According to MACE-MPA-0 (machine-learned potential), Si2CGe (space group I-42d) has an average volume per atom of 15.1 Å³/atom.

At the GGA-PBE level, ordered Hf0.5Ti0.5O2 (space group Pnc2, orthorhombic) shows an average volume per atom of 11.5 Å³/atom.

At the PBE+D3(BJ) level, Bi3SbTe6 (space group Cm, monoclinic) shows an average volume per atom of 32.9 Å³/atom.

At the LDA level, In4Sb3N (space group P-43m, cubic) shows an average volume per atom of 28.0 Å³/atom.

At the r²SCAN level, HfSiC2 (space group R3m, rhombohedral) shows an average volume per atom of 13.1 Å³/atom.

At the PBE+D3(BJ) level, MgSn2Zn3S3Se3 (space group P31m, trigonal) shows an average volume per atom of 25.0 Å³/atom.

According to LDA, Al3GaN4 (space group P-43m) has an average volume per atom of 10.4 Å³/atom.

According to GGA-PBE, hexagonal trilithium antimonide has an average volume per atom of 19.7 Å³/atom. When it is measured, the volume is 19.88 Å³/atom (diffraction).